Na3P11 (Pbcn): theory against experiment

Volume: experiment: 22.77 Å³/atom (diffraction) | calculated: r²SCAN 22.96 Å³/atom; HSE06 23.48 Å³/atom